Simulation summary

Measurements on Ag2PbO2 (C2/c) find b = 8.704 Å (crystal structure refinement, on the paper's own axes).
Task: estimate the r²SCAN result for silver plumbite [C2/c, No. 15] ((010) in-plane biaxial strain of +1.2%).
Answer: cell parameter a 8.772 Å, unit cell dimension b 8.751 Å, c-axis length 6.158 Å, crystal density 8.496 g/cm^3, mean distance to the closest neighbouring atom 2.129 Å and shortest Ag–neighbor distance in the first coordination shell 2.099 Å

Q: What does HSE06 give for Al2H5F [C2, No. 5]?
A: The calculated Eg is 4.3 eV.

Measurements on CdTe (P63mc) find a band gap of 1.47 eV (film, UV-Vis absorption).
Task: estimate the HSE06 result for wurtzite cadmium telluride [P6_3mc, No. 186] ((11-20) in-plane biaxial strain of +1%).
Answer: calculated Eg 1.4 eV

Task: estimate the LDA result for PdNiSn4 [P4/mmm, No. 123] (at a pressure of 6 GPa).
Answer: electronic density of states near the Fermi level (within about 0.2 eV) 0.386 states/eV per atom

Task: estimate the PBEsol result for TaW2Mo [Imm2, No. 44].
Answer: cell volume per atom 16 Å3/atom

Q: What does SCAN+rVV10 give for GaAl6As5P2 [R3m, No. 160] (remark: doubtful: it includes the strain energy of another functional's geometry)?
A: The ΔEf is -0.6 eV per atom.

Q: What does HSE06 give for Nb2Au3 [Fmmm]?
A: The electronic density of states near the Fermi level (within about 0.4 eV) is 0.569 states/eV per atom.

When CdAl2Se4 (I-4) is measured, the band gap is 3.08 eV (13 K, optical energy gap).
Task: estimate the DD-r2SCANH result for thiogallate-type cadmium aluminum selenide.
Answer: calculated lowest direct band-gap energy E_dir 3.669 eV

When unstrained Gd2O3 (Ia-3) is measured, the volume is 15.80 Å³/atom (293 K, diffraction).
Q: What does r²SCAN give for hexagonal gadolinium(III) oxide [P-3m1, No. 164] ((10-10) in-plane biaxial strain of -1.2%)?
A: The cell volume per atom is 14 Å3/atom.

Q: What does HISS give for Zr3VP4 [P3m1, No. 156]?
A: The calculated Eg is 0.0 eV.

Q: What does PBEsol give for CsLiCdO2 [P3m1, No. 156]?
A: The cell volume per atom is 17 Å3/atom.

Task: estimate the GW (G₀W₀@PBE) result for beta-bismuth(III) arsenate.
Answer: calculated Eg 4.2 eV

Task: estimate the PBEsol+DMFT result for ZrTi2O [Cmmm, No. 65].
Answer: largest long-lived d-shell local moment in the paramagnetic state 0.095 μB, maximum instantaneous local moment of a d shell 1.594 μB and quasiparticle mass renormalisation 1.145

Task: estimate the r²SCAN result for KSbSe2 [C2/c].
Answer: crystal density 3.945 g/cm^3, mean distance to the closest neighbouring atom 2.764 Å, cell parameter a 9.080 Å, unit cell dimension b 9.576 Å, c-axis length 7.244 Å and lattice angle β of the conventional cell 121.5 °

Task: estimate the r²SCAN result for Mg2Cu3Sb [R-3m, No. 166].
Answer: frequency of the lowest Γ-point optical mode (negative values denote imaginary frequencies) 60.45 1/cm

Task: estimate the PBEsol result for CoIn4 [Pm-3m].
Answer: ΔEf 0.1 eV per atom

Q: What does WC give for LaCuSnS3 [Ama2, No. 40]?
A: The calculated lowest direct band-gap energy E_dir is 1.561 eV.

When MgSc2Se4 (Fd-3m) is measured, the optical gap is 2.3 eV (a weak edge, below a stronger one near 2.8 eV, at 295 K, from a Tauc plot of absorption, on a powder).
Q: What does LDA give for spinel MgSc2Se4 [Fd-3m]?
A: The calculated lowest direct band-gap energy E_dir is 0.956 eV.

Task: estimate the r²SCAN result for Ag2RhO2F [P-3m1, No. 164] (remark: without LO-TO splitting).
Answer: highest-frequency Γ mode without LO–TO splitting 483 1/cm

Task: estimate the HSE06+D3(BJ) result for Zr3Ti3Te4 [Amm2, No. 38] (under uniaxial strain of +2% in the [100] direction, other dimensions fixed).
Answer: elastic strain energy 6.202 meV per atom and uniaxial normal stress (compression negative) 4.607 GPa

Q: What does SevenNet-l3i5 (machine-learned potential) give for AsGa2Al2N5 [R3m]?
A: The c11 is 280.3 GPa, the c12 is 151.6 GPa, the c13 is 83.75 GPa, the c33 is 285.6 GPa and the c44 is -20.71 GPa.

Q: What does r²SCAN give for silver zinc tin sulfide [I-42m, No. 121] ((110) in-plane biaxial strain of +1%)?
A: The frequency of the lowest Γ-point optical mode (negative values denote imaginary frequencies) is 44.52 1/cm.

Q: What does PBEsol give for MgSn3O4 [Cmcm, No. 63]?
A: The ΔEf is -1.4 eV per atom.

Task: estimate the r2SCAN+D3(BJ) result for AcHgO6I [P312, No. 149].
Answer: ΔEf -1.4 eV per atom

Q: What does rMS-RPBEl give for SrNiRuGe2 [I-4m2] (+1.5% biaxial strain in the (001) plane)?
A: The electronic density of states near the Fermi level (within about 0.2 eV) is 0.401 states/eV per atom, the elastic strain energy is 3.980 meV per atom and the mean in-plane stress (negative in compression) is 2.231 GPa.

Task: estimate the r²SCAN result for CoPtCu10 [C2/m, No. 12] (at a pressure of 3 GPa).
Answer: maximum distance from Pt to its first-shell neighbors 2.580 Å and volume strain εV -1.672 %

Q: What does optB88-vdW give for SrAs2Se4 [P1, No. 1]?
A: The direction-averaged hole mass mh (harmonic mean) is 0.853 m₀.

As measured, unstrained Cu2HgI4 (I-42m) has a = 6.092, c = 12.243 Å (diffraction). As measured, unstrained Cu2HgI4 (tetragonal (red), I-42m) has a density of 6.116 g/cm³.
Task: estimate the HSE06 result for beta-Cu2HgI4 [I-42m] (+1.5% uniaxial strain along [001]).
Answer: cell parameter a 6.146 Å, c-axis length 12.81 Å, crystal density 5.736 g/cm^3, mean distance to the closest neighbouring atom 2.673 Å, shortest I–neighbor distance in the first coordination shell 2.645 Å and maximum distance from I to its first-shell neighbors 2.837 Å

Task: estimate the PBE0 result for InAl2As3 [Imm2, No. 44].
Answer: calculated lowest direct band-gap energy E_dir 2.504 eV

Q: What does PET-OMat-S (machine-learned potential) give for WRu4Al3 [P4/mmm, No. 123]?
A: The K0 is 228 GPa.

Task: estimate the LDA result for Mg3ZnO4 [C2/m, No. 12] ((010) in-plane biaxial strain of +0.8%).
Answer: calculated lowest direct band-gap energy E_dir 3.670 eV

Q: What does MS-PBEl give for YAuO2 [P6_3/mmc, No. 194]?
A: The ΔEf is -2.2 eV per atom.